Crystal & Space group & measured & Theory & Remark & Result \\
\hline
InAs (indium monoarsenide) & - & zone-centre TO phonon 217 cm⁻¹ (300 K) & revTPSS & - & TO phonon wavenumber at the Brillouin zone centre 204 cm-1 \\
orthorhombic MgIn$_2$S$_4$ (magnesium thioindate) & Imma, no. 74 & - & vdW-DF2 & in the model cell's axes, which needn't be the real crystal's & c$_{11}$ 101 GPa; c$_{12}$ 24.2 GPa; c$_{13}$ 48.2 GPa; c$_{33}$ 73.8 GPa; c$_{44}$ 35.4 GPa; c$_{66}$ 12.6 GPa \\
pyrite-type ruthenium(IV) sulfide & Pa$\bar{3}$, no. 205 & band gap 1.3 eV (single crystal, optical) & r2SCANh & - & calculated electronic band gap 1.69 eV \\
orthorhombic Fe$_3$Al$_2$Si$_4$ & Cmcm, no. 63 & a = 3.669, b = 12.385, c = 10.147 Å (293 K, diffraction, on the paper's own axes) & PBE & - & unit cell dimension a 3.654 angstrom; lattice constant b 12.221 angstrom; unit-cell edge length c 10.078 angstrom \\